Computed values

Calculations on FePbGe (space group #127) with r2SCAN yield a calculated band gap of 0.00 eV.

With SevenNet-0 (machine-learned potential), we obtain for In5C3As (space group P63mc) a ΔHf of 0.76 eV/atom.

With LDA, we obtain for Zr3Ti3Ga2 (space group P-6m2) (remark: doubtful: the average over energy may be far from the value at the Fermi level itself, and can even change the other way) an electronic DOS in a window of about ±0.2 eV centered on the Fermi energy of 0.961 states/eV per atom.

Calculations on fergusonite lanthanum orthoniobate (+1.5% shear strain between [100] and [010]) with r2SCAN (remark: doubtful) yield an electron effective mass of 1.33 m_e.

In the lab, Cu2CdSnTe4 (monoclinic) shows a density of 6.14 g/cm³. With r2SCAN, we obtain for Cu₂CdSnTe₄ (space group #39) an a-axis lattice constant of 8.878 Å, a unit-cell parameter b of 8.858 Å, a c-axis length of 12.38 Å, a calculated density of 5.925 g/cm^3 and an average distance from each atom to its closest neighbor of 2.621 Å.

Calculations on Zr₂WReS₈ (space group #25) (+4.5% shear strain between [100] and [001]) with TPSS yield an electronic DOS in a window of about ±0.4 eV centered on the Fermi energy of 0.398 states/eV per atom.

With vdW-DF3-opt2, we obtain for Cu2PbS2Te (space group Imm2) (at 0.5 GPa) a calculated band gap of 0.00 eV.

Calculations on Pb3S2Te (space group P63mc) with ωB97X yield a calculated smallest valence-to-conduction band gap at the same k-point of 5.866 eV.

With r2SCAN+rVV10, we obtain for IrGa₄Al (space group #140) (-3.6% biaxial strain in the (001) plane) an energy relative to the unstrained structure of 23.66 meV per atom and an average in-plane stress (tensile positive) of -6.786 GPa.

Calculations on La₂GaTe (space group #63) with PET-MAD-S 1.6 (machine-learned potential) (remark: without LO-TO splitting) yield a maximum zone-center phonon frequency (no LO-TO splitting) of 139 cm⁻¹.

Calculations on ordered Ta₀.₅Nb₀.₅I₃Br (space group #5) (+0.75% uniaxial strain along [010]) with HSE06+D3 yield a calculated smallest valence-to-conduction band gap at the same k-point of 1.060 eV, an energy relative to the unstrained structure of 0.355 meV per atom and an axial stress under uniaxial loading (tensile positive) of 0.481 GPa.

Calculations on Lu₃Ru₂Al (space group #123) with PBEsol yield a V/N of 19.0 Å³ per atom.

Calculations on MnFe₂CoNi (space group #42) (+2% uniaxial strain along [010]) with HSE12s yield a calculated band gap of 0.00 eV.

With vdW-DF-cx, we obtain for cubic Ba₂BiTaO₆ (space group #225) an electron effective mass of 0.70 m_e.

With PBEsol, we obtain for SrEuGa₈ (space group #12) a ΔHf of -0.47 eV/atom.

With r2SCAN+D3(BJ), we obtain for RuBi₄Br₂ (space group #87) (+1% biaxial strain in the (110) plane) a c-axis length of 6.851 Å, an average distance from each atom to its closest neighbor of 2.867 Å, a d_min(Ru–first shell) of 2.768 Å and a longest Ru–X distance (X = first-shell neighbor) of 2.920 Å.

With r2SCAN, we obtain for Nb6Pt7 (space group R-3m) a V/N of 16.7 Å³ per atom.

Calculations on Au2Ag3 (space group Immm) with PBEsol yield a V/N of 16.9 Å³ per atom.

Calculations on Tl3SeO4F (space group I4/mcm) with WC yield a harmonic mean of the directional hole effective masses of 0.869 m_e.

Calculations on Y₃ScO₆ (space group #146) (+0.8% uniaxial strain along [0001]) with HSE06 yield an electron effective mass of 0.61 m_e.

Calculations on Ca₂Ir₄InGe₃ (space group #115) (-3.6% uniaxial strain along [001], other dimensions held) with r2SCAN yield an axial stress under uniaxial loading (tensile positive) of -8.151 GPa.

Calculations on BaNiPdP₄ (space group #119) (-0.5% uniaxial strain along [100]) with PBEsol yield a calculated band gap of 0.00 eV.

With HSE06+D3, we obtain for TlGaSSe (space group #186) (+2.4% uniaxial strain along [11-20]) a calculated smallest valence-to-conduction band gap at the same k-point of 0.839 eV, an energy relative to the unstrained structure of 3.081 meV per atom and an axial stress under uniaxial loading (tensile positive) of 1.605 GPa.

Experimentally, TiS2 (C2/m) at ambient pressure has a volume of 39.12 Å³/atom (diffraction). With r2SCAN+D3(BJ), we obtain for TiS2 (space group R-3m) (at 3 GPa) a V/N of 19.4 Å³ per atom.

Calculations on W₄V₃ (space group #166) with PBEsol yield a V/N of 14.5 Å³ per atom.

Calculations on In₃AlGa₂N₃Sb₃ (space group #157) with r2SCAN yield a V/N of 21.7 Å³ per atom.

Calculations on Ru₆CoSi₇ (space group #123) with MACE-MPA-0 (machine-learned potential) yield a Voigt–Reuss–Hill shear modulus of 108.9 GPa, a Young's modulus (Voigt–Reuss–Hill average) of 291.2 GPa, an elastic stiffness constant C11 of 509.0 GPa, an elastic stiffness constant C12 of 191.3 GPa, an elastic stiffness constant C13 of 192.2 GPa and an elastic stiffness constant C33 of 515.0 GPa.

Experiment gives LaBi (Fm-3m) a formation enthalpy of -53 kcal/mol, or -1.15 eV/atom (NaCl type). Calculations on NaCl-type lanthanum monobismuthide with r2SCAN yield a ΔHf of -1.32 eV/atom.

Calculations on TiMo₂S₆ (space group #8) (+1% biaxial strain in the (100) plane) with r2SCAN+D3(BJ) yield a longest Mo–X distance (X = first-shell neighbor) of 2.435 Å and a (100) out-of-plane strain of -0.886 %.

Calculations on tetragonal dimolybdenum nitride (+2.4% uniaxial strain along [110]) with PBEsol+DMFT yield a largest long-lived d-shell local moment in the paramagnetic state of 0.110 μ_B, a largest instantaneous d-shell moment m_inst of 1.738 μ_B and a mass enhancement m*/m of 1.153.

Calculations on MnPd₂PtNi₄ (space group #123) with SevenNet-l3i5 (machine-learned potential) yield a ΔHf of -0.05 eV/atom.

With LAK, we obtain for In₂NbVO₈ (space group #3) (on the lattice of In2TaNbO8) (remark: doubtful) a harmonic mean of the directional hole effective masses of 1.481 m_e.